Simulation summary

Within PBE+D3, Na2PbSiO4 (space group Pmmm) is found to have a mean density of states in a window of roughly ±0.2 eV centred on EF of 0.197 states/eV per atom.

Within PBE, a nanosheet of ScGe2SbSe5 (both in-plane lattice constants changed by +3%) is found to have an E_strain of 13.30 meV per atom and an avg. in-plane σ2D (tension > 0) of 4.407 N/m.

ordered Hf0.5Ti0.5O2 (space group I-4m2) was studied in vdW-DF-cx (remark: without LO-TO splitting), where its highest Γ-point phonon frequency equals 686 cm^-1.

PbSn (space group P63/mmc) was studied in r2SCAN, where its atomic volume equals 31.9 Å^3/atom.

WTaCAl (space group R3m) was studied in PBE, where its mean density of states in a window of roughly ±0.2 eV centred on EF equals 0.743 states/eV per atom, its average Fermi velocity equals 3.814 10⁵ m/s, its elastic constant C11 equals 314.2 GPa, its elastic constant C12 equals 98.77 GPa, its elastic constant C13 equals 131.1 GPa and its elastic constant C33 equals 341.7 GPa.

Within PBEsol, PtCo3GeSi3 (space group R3) is found to have a calculated Eg of 0.00 eV.

Within r2SCAN, a nanosheet of MoSe2 (both in-plane lattice constants changed by -1.5%) is found to have a WF of 5.25 eV.

Y2InN3 (space group P-3m1) was studied in LDA, where its formation energy from the elements equals -1.46 eV/atom.

Ag2V3S6Te (space group P-62m) (ε_[1-100] = +1.2%, uniaxial) was studied in r2SCAN, where its lattice parameter a equals 5.578 Å, its unit cell dimension c equals 8.021 Å, its volumetric mass density equals 5.330 g/cm³, its mean NN distance equals 2.396 Å, its minimum first-shell coordination distance d_min of Te equals 2.632 Å and its distance from Te to its farthest first-shell neighbor equals 2.632 Å. As measured, unstrained Ag2V3S6Te (P-62m) has a = 5.535, c = 8.025 Å (293 K, X-ray diffraction).

ordered AlP0.25As0.75 (space group R3m) was studied in PET-OMat-S+D3(BJ) (machine-learned potential), where its formation energy from the elements equals -0.45 eV/atom.

Within BLYP, antiperovskite Fe3PdN (ε_biax = +2.4% in the (001) plane) is found to have a total magnetic moment per atom of 1.70 μ_B/atom.

MoGeSi (space group P4/mmm) (ε_biax = -0.75% in the (001) plane) was studied in MACE-MPA-0 (machine-learned potential), where its atomic volume equals 14.4 Å^3/atom.

NbS2Cl2 (space group C2/m) was studied in PBE+D3(BJ), where its atomic volume equals 21.2 Å^3/atom. As measured, NbS2Cl2 (C2/m) has a volume of 21.90 Å³/atom (diffraction).

Within SCAN, SrSnCO (space group P3m1) is found to have a calculated Eg of 0.58 eV.

Within r2SCAN, Mg2CdCaSe4 (space group Cm) (ε_biax = +3% in the (001) plane) is found to have an average electron effective mass of 0.22 m0.

AgTaO3 (space group R-3c) (ε_[0001] = -0.75%, uniaxial) was studied in PET-MAD-S 1.6 (machine-learned potential), where its atomic volume equals 12.0 Å^3/atom. When unstrained AgTaO3 (R3c) is measured, the volume is 12.10 Å³/atom (diffraction).

HfZr2Ni3 (space group Amm2) (ε_[100] = +3.6%, uniaxial) was studied in PET-OMat-S (machine-learned potential), where its atomic volume equals 16.7 Å^3/atom.

Within PBEsol, rock-salt SrTe is found to have a calculated minimum vertical band gap of 2.304 eV. Measurements on it find a smallest direct gap of 3.6 eV (optical spectroscopy).

YGa3Al2N6 (space group P3m1) was studied in LDA, where its calculated Eg equals 2.16 eV.

Within r2SCAN, InGaAl2AsSb3 (space group Pm) (ε_[010] = -2%, uniaxial) is found to have an atomic volume of 28.6 Å^3/atom.

Within r2SCAN, B4 MgSe is found to have an atomic volume of 26.2 Å^3/atom.

Within r2SCAN, NbMoN2 (space group Imm2) (ε_biax = +3% in the (001) plane) is found to have a lattice parameter a of 3.003 Å, a cell parameter along the b axis of 11.76 Å, a unit cell dimension c of 4.948 Å, a volumetric mass density of 8.248 g/cm³, a mean NN distance of 2.212 Å and a minimum first-shell coordination distance d_min of Mo of 2.209 Å.

Mg2ZrSnS6 (space group R3) was studied in PET-OMat-S (machine-learned potential), where its lowest q = 0 optical phonon frequency ν_opt (minus sign if imaginary) equals 70.94 cm^-1.

YPb3 (space group Pm-3m) was studied in r2SCAN, where its mean density of states in a window of roughly ±0.2 eV centred on EF equals 0.513 states/eV per atom.

spinel MgRh2O4 (space group Fd-3m) was studied in PBEsol, where its atomic volume equals 11.1 Å^3/atom. Experiment gives it a volume of 11.08 Å³/atom (diffraction).

MgCdZn2O4 (space group Ima2) was studied in HSE06, where its calculated Eg equals 2.51 eV.

Within PBE, Na4NBr (space group P-6m2) is found to have a volumetric mass density of 2.237 g/cm³, a mean NN distance of 2.649 Å, a lattice parameter a of 4.494 Å and a mean distance d_avg of the 3 nearest atoms from the Br site of 2.595 Å.

Within r2SCAN, ordered Ga0.5Al0.5Sb (space group P3m1) (ε_biax = -0.5% in the (10-10) plane) is found to have a calculated Eg of 0.77 eV.

Within PBE+D3, CeP (space group Fm-3m) is found to have a total magnetic moment per atom of 0.23 μ_B/atom.

Within revPBE, CdHgSSe (space group R3m) (remark: without LO-TO splitting) is found to have a highest Γ-point phonon frequency of 257 cm^-1.

Within PBE, LaAl6 (space group P4/nbm) is found to have a mean density of states in a window of roughly ±0.4 eV centred on EF of 0.301 states/eV per atom.

A nanosheet of FeInO2Cl2 was studied in PBEsol, where its total magnetic moment per atom equals 0.79 μ_B/atom.